{"compound": "PtSi₄Ta₂W", "space_group": "Pm, monoclinic", "system": "+0.75% uniaxial strain along [010]", "method": "DFT (PBE)", "mean atomic volume [A^3/atom]": 15}
{"compound": "CdZnS2", "space_group": "R3m", "method": "MACE-MPA-0 (machine-learned potential)", "mean atomic volume [A^3/atom]": 23}
{"compound": "In₄Te₃", "space_group": "R3̄m, rhombohedral", "method": "DFT (PBEsol)", "mean atomic volume [A^3/atom]": 30, "observed": "In4Te3 (Pnnm): volume = 31.62 Å³/atom (diffraction)"}
{"compound": "N₄VZr₃", "space_group": "Pm3̄m, cubic", "method": "SevenNet-l3i5 (machine-learned potential)", "mean atomic volume [A^3/atom]": 12}